r2SCAN predicts that GeSi7 (space group P-4m2) (+1.5% biaxial strain in the (001) plane) has a lattice constant a of 3.926 Å, a lattice constant c of 10.79 Å, a density of 2.688 g/cm³, a mean distance to the nearest neighbour of 2.377 Å, a shortest distance from Si to its first shell of neighbours of 2.372 Å and a longest distance from Si to its first shell of neighbours of 2.404 Å.
r2SCAN gives Mg4ZnO5 (space group #12) a lattice constant a of 9.876 Å, a lattice constant b of 2.980 Å, a lattice constant c of 7.295 Å, a density of 4.313 g/cm³, a mean distance to the nearest neighbour of 2.097 Å and a β of the conventional cell of 119.5 °.
r2SCAN predicts that 2H-CuAlO2 (space group P63/mmc) has a lattice constant a of 2.843 Å, a lattice constant c of 11.32 Å, a density of 5.138 g/cm³, a mean distance to the nearest neighbour of 1.875 Å, a shortest distance from Cu to its first shell of neighbours of 1.866 Å and a longest distance from Cu to its first shell of neighbours of 1.866 Å. Experimentally, CuAlO2 (P63/mmc) has a = 2.863, c = 11.314 Å. Experimentally, CuAlO2 (delafossite, R-3m) has a density of 5.06 g/cm³.
r2SCAN gives B27 TiSi a lattice constant a of 6.504 Å, a lattice constant b of 3.635 Å, a lattice constant c of 4.987 Å, a density of 4.279 g/cm³ and a mean distance to the nearest neighbour of 2.476 Å. Measurements on it find a = 6.55, b = 3.64, c = 4.99 Å (published cell of synthetic TiSi, on the paper's own axes) and a density of 4.21 g/cm³ (X-ray).
HSE06 predicts that KHBr2 (space group R-3m) (-1.2% uniaxial strain along [1-100]) has a lattice constant a of 5.150 Å, a lattice constant c of 19.30 Å, a density of 2.226 g/cm³, a mean distance to the nearest neighbour of 2.108 Å, a shortest distance from Br to its first shell of neighbours of 1.695 Å and a longest distance from Br to its first shell of neighbours of 1.695 Å.
HSE06 predicts that SrCaCdAsSb (space group #36) ([100] axis strained uniaxially by +2%) has a lattice constant a of 4.612 Å, a lattice constant b of 17.09 Å, a lattice constant c of 7.579 Å, a density of 4.856 g/cm³, a mean distance to the nearest neighbour of 2.900 Å and a shortest distance from Sb to its first shell of neighbours of 2.940 Å.
r2SCAN gives K2TeBr4I2 (space group #87) (+1.5% (001) biaxial strain) a lattice constant a of 7.751 Å, a lattice constant c of 11.41 Å, a density of 3.776 g/cm³, a mean distance to the nearest neighbour of 2.946 Å, a shortest distance from Br to its first shell of neighbours of 2.726 Å and a longest distance from Br to its first shell of neighbours of 2.726 Å.
r2SCAN predicts that Al6P2As3Sb (space group #156) has a lattice constant a of 4.013 Å, a lattice constant c of 19.86 Å, a density of 3.420 g/cm³ and a mean distance to the nearest neighbour of 2.438 Å.
HSE06 gives Pb5CdSe6 (space group #12) a lattice constant a of 7.480 Å, a lattice constant b of 12.89 Å, a lattice constant c of 7.489 Å, a density of 7.918 g/cm³, a mean distance to the nearest neighbour of 2.953 Å and a β of the conventional cell of 109.6 °.
HSE06 predicts that Pb4SSe2Te (space group #160) has a lattice constant a of 4.386 Å, a lattice constant c of 42.99 Å, a density of 7.972 g/cm³, a mean distance to the nearest neighbour of 3.073 Å, a shortest distance from S to its first shell of neighbours of 3.015 Å and a longest distance from S to its first shell of neighbours of 3.016 Å.
r2SCAN predicts that AgAlSe2 (space group #115) has a lattice constant a of 3.938 Å, a lattice constant c of 6.329 Å, a density of 4.952 g/cm³, a mean distance to the nearest neighbour of 2.471 Å and a shortest distance from Ag to another atom of 2.649 Å. When AgAlSe2 (chalcopyrite, I-42d) is measured, the density is 5.07 g/cm³ (X-ray).
r2SCAN predicts that AlGa2NAs2 (space group Imm2) (+1.5% uniaxial strain along [100]) has a lattice constant a of 3.761 Å, a lattice constant b of 3.775 Å, a lattice constant c of 15.35 Å, a density of 5.033 g/cm³, a mean distance to the nearest neighbour of 2.226 Å and a shortest distance from Al to its first shell of neighbours of 2.037 Å.
HSE06 predicts that CaInVF6 (space group #149) ([0001] axis strained uniaxially by -0.75%) has a lattice constant a of 5.734 Å, a density of 3.218 g/cm³, a mean distance to the nearest neighbour of 2.081 Å, a shortest distance from Ca to its first shell of neighbours of 2.269 Å, a longest distance from Ca to its first shell of neighbours of 2.269 Å and a mean transverse strain of 0.134 %.
r2SCAN gives GaAl2P2As (space group #156) a lattice constant a of 3.914 Å, a lattice constant c of 9.583 Å, a density of 3.402 g/cm³ and a mean distance to the nearest neighbour of 2.380 Å.
HSE06 predicts that In4Al3P6Sb (space group Cm) has a lattice constant a of 13.55 Å, a lattice constant b of 4.109 Å, a lattice constant c of 12.34 Å, a density of 4.119 g/cm³, a mean distance to the nearest neighbour of 2.442 Å and a β of the conventional cell of 95.95 °.
r2SCAN gives MgHg3ZnTe5 (space group #160) (external pressure of 3 GPa) a lattice constant a of 4.465 Å, a lattice constant c of 55.05 Å, a density of 6.967 g/cm³, a mean distance to the nearest neighbour of 2.721 Å, a shortest distance from Zn to its first shell of neighbours of 2.618 Å and a longest distance from Zn to its first shell of neighbours of 2.679 Å.
rVV10 gives Nb3MoS8 (space group #160) a lattice constant a of 6.681 Å, a lattice constant c of 18.21 Å, a density of 4.467 g/cm³, a mean distance to the nearest neighbour of 2.470 Å, a shortest distance from Nb to its first shell of neighbours of 2.481 Å and a longest distance from Nb to its first shell of neighbours of 2.503 Å.
PBEsol predicts that NiAu3 (space group #123) has a lattice constant a of 2.891 Å, a lattice constant c of 7.332 Å, a density of 17.60 g/cm³ and a mean distance to the nearest neighbour of 2.683 Å.
r2SCAN predicts that ZrTiNbAu (space group #35) has a lattice constant a of 4.750 Å, a lattice constant b of 4.748 Å, a lattice constant c of 6.567 Å, a density of 9.620 g/cm³, a mean distance to the nearest neighbour of 2.848 Å and a mean distance from Zr to its 14 nearest neighbours of 3.109 Å.
r2SCAN gives In5Ga2Sb5As2 (space group #160) (external pressure of 3 GPa) a lattice constant a of 4.381 Å, a lattice constant c of 75.51 Å, a density of 5.843 g/cm³, a mean distance to the nearest neighbour of 2.650 Å and a mean distance from the Sb site to its 4 nearest neighbours of 2.719 Å.
r2SCAN gives Sc2AuIn (space group #123) a lattice constant a of 3.370 Å, a lattice constant c of 7.367 Å, a density of 7.975 g/cm³ and a mean distance to the nearest neighbour of 2.969 Å.
r2SCAN predicts that SnSiO4 (space group #65) (+1% (010) biaxial strain) has a lattice constant a of 6.317 Å, a lattice constant b of 6.412 Å, a lattice constant c of 2.980 Å, a density of 5.800 g/cm³, a mean distance to the nearest neighbour of 1.850 Å and a shortest distance from Si to its first shell of neighbours of 1.771 Å.
PBEsol predicts that SrCdSn (space group #186) has a lattice constant a of 4.936 Å, a lattice constant c of 7.961 Å, a density of 6.302 g/cm³ and a mean distance to the nearest neighbour of 3.047 Å.
HSE06 gives Be2CdHgTe4 (space group #82) a lattice constant a of 6.146 Å, a lattice constant c of 11.84 Å, a density of 6.248 g/cm³ and a mean distance to the nearest neighbour of 2.549 Å.